Computed values

formula  space group  case  experimental value  theory  remark  result
orthorhombic CoNiGe2  Pmc2_1, #26  under biaxial strain of -2% in the (100) plane  -  CHGNet 0.3.0 (machine-learned potential)  -  energy relative to the unstrained structure 2.540 meV/atom; mean in-plane stress (negative in compression) -1.471 GPa
trigonal Ru2NiCu3  P-3m1, #164  -  -  DFT (PBE)  -  V/N 12.6 Å³/atom
orthorhombic Sn3SSe2  Cmmm, #65  -  -  DFT (PBEsol)  -  calculated density 5.915 g cm⁻³; mean nearest-neighbour distance 2.919 Å; unit-cell edge length a 5.888 Å; b-axis lattice constant 17.68 Å; cell length c 5.890 Å
monoclinic In2B3Al3N8  Pm, #6  -  -  PET-OMat-S (machine-learned potential)  without LO-TO splitting  ω_max(Γ) 1049 1/cm
MnP-type palladium monosilicide  Pnma, #62  -  -  revPBE  -  density of states within about 0.2 eV of the Fermi energy 0.240 states/eV per atom
trigonal Cd3Mg3SSe5  P3m1, #156  -  -  DFT (PBE)  -  enthalpy of formation -0.95 eV atom⁻¹
orthorhombic CuAlNBr  I2_12_12_1, #24  under biaxial strain of -1.6% in the (001) plane  -  DFT (PBEsol)  -  d_max from N to its first coordination shell 1.889 Å; (001) out-of-plane strain 1.508 %
orthorhombic MgZnO2  Pmmn, #59  -  MgZnO2 (alloy, P63mc): band gap = 4.5 eV (film)  GW (G0W0@PBEsol)  -  calculated smallest valence-to-conduction band gap at the same k-point 4.898 eV
W3MoO12  Pmmm  +1% uniaxial strain along [100], other dimensions held  -  DFT (PBE)  -  calculated band gap 0.35 eV
InGaSb2  P3m1  -  -  PET-OMat-S (machine-learned potential)  -  c44 17.76 GPa; ν_VRH 0.273; empirically predicted hardness H_V 3.164 GPa; longitudinal acoustic velocity (polycrystalline average) 3.549 km/s; S-wave velocity of the polycrystalline material 1.983 km/s; elastic Debye temperature θ_D 204.2 K
tetragonal Mn6RuPtN2  P4/mmm, #123  under biaxial strain of +0.75% in the (001) plane  -  DFT (PBEsol)  doubtful  unit-cell edge length a 3.811 Å; cell length c 7.630 Å; calculated density 9.797 g cm⁻³; mean nearest-neighbour distance 2.054 Å; shortest center-to-vertex distance in the Mn coordination polyhedron 1.901 Å; d_max from Mn to its first coordination shell 1.914 Å
monoclinic W3Ta  P2/m, #10  -  -  DFT (PBE)  -  average nearest-neighbor distance at the 8-coordinate Ta site 2.786 Å
tetragonal CoGa3  P4_2/mnm, #136  -  -  r2SCAN meta-GGA  -  density of states within about 0.4 eV of the Fermi energy 0.359 states/eV per atom
trigonal W3MoSSe7  P3m1, #156  +2% (0001) biaxial strain, out-of-plane dimension fixed  -  rev-vdW-DF2  -  orientationally averaged effective hole mass (harmonic average) 0.909 m0; energy relative to the unstrained structure 11.01 meV/atom; mean in-plane stress (negative in compression) 4.307 GPa
Ca2Mg4AsBi3  Cm  -1.2% uniaxial strain along [001]  -  DFT (PBE)  -  orientationally averaged effective hole mass (harmonic average) 0.152 m0; energy relative to the unstrained structure 0.808 meV/atom; uniaxial tensile stress (negative in compression) -0.729 GPa
InGaSSe  -  sheet, +0.5% biaxial strain in its plane  -  DFT-LDA  -  average electron effective mass 0.19 m0
cubic CuLi2Sb  Fm-3m, #225  -  -  DFT (PBEsol)  -  lowest zone-centre optic mode frequency (negative when imaginary) 81.72 1/cm
cubic CaAu5  F-43m, #216  under biaxial strain of -1% in the (111) plane  -  r2SCAN meta-GGA  -  density of states within about 0.2 eV of the Fermi energy 0.302 states/eV per atom
zinc-blende gallium(III) phosphide  -  -  smallest direct gap = 2.88 eV (0 K, optical absorption)  PBE+D4  -  calculated smallest valence-to-conduction band gap at the same k-point 1.592 eV
monoclinic CoMg3O4  Pm, #6  -  -  DFT (PBEsol)  -  total magnetic moment per atom 0.00 μB/atom
Ti2CoAuP2  Pmn21  -  -  PET-OMat-S (machine-learned potential)  -  lowest zone-centre optic mode frequency (negative when imaginary) 64.74 1/cm
rhombohedral Al4As3Sb  R3m, #160  under biaxial strain of -2% in the (0001) plane  -  PET-OMAD-S (machine-learned potential)  -  V/N 23.7 Å³/atom
hexagonal W3ReS8  P-6m2, #187  pressure: 1.5 GPa  -  DFT-LDA  -  density of states within about 0.4 eV of the Fermi energy 0.247 states/eV per atom
Li2TaNbO6  C2  -  -  HSE06@PBE  -  calculated smallest valence-to-conduction band gap at the same k-point 5.765 eV